Calculated properties

compound  space group  case  measured  functional  result
Y2Ru2GeSi  Pmn21  +1.5% uniaxial strain along [100], other dimensions held  -  DFT (PBE)  density of states within about 0.4 eV of the Fermi level 0.674 states/eV per atom; energy relative to the unstrained cell 2.239 meV/atom; uniaxial stress, positive in tension 2.683 GPa
tetragonal NbWAl6  P4/mmm, #123  -  -  PET-MAD-S 1.6 (machine-learned potential)  volume 15.2 Å³ per atom
hcp copper  -  +1.6% equibiaxial strain in (0001)  -  LDA (VWN)  density of states within about 0.2 eV of the Fermi level 0.321 states/eV per atom; mean Fermi velocity 9.994 10⁵ m/s
trigonal HgZn3Se2Te2  P3m1, #156  +1.5% equibiaxial strain in (0001)  -  DFT (PBE)  energy relative to the unstrained cell 2.634 meV/atom; mean in-plane stress, positive in tension 1.198 GPa
cubic InSn3  Fm-3m, #225  -  -  DFT-LDA  density of states within about 0.2 eV of the Fermi level 0.562 states/eV per atom; mean Fermi velocity 10.91 10⁵ m/s
L12 Fe3Pt  Pm-3m, #221  -  saturation moment per atom = 2.15 μB  DFT (PBE)  net magnetic moment 2.13 μB per atom
rhombohedral magnesium silicon nitride  R3m, #160  -  -  r2SCAN meta-GGA  formation energy -0.99 eV per atom
rhombohedral Ga2PSb  R-3m, #166  -  -  DFT (PBEsol)  volume 19.7 Å³ per atom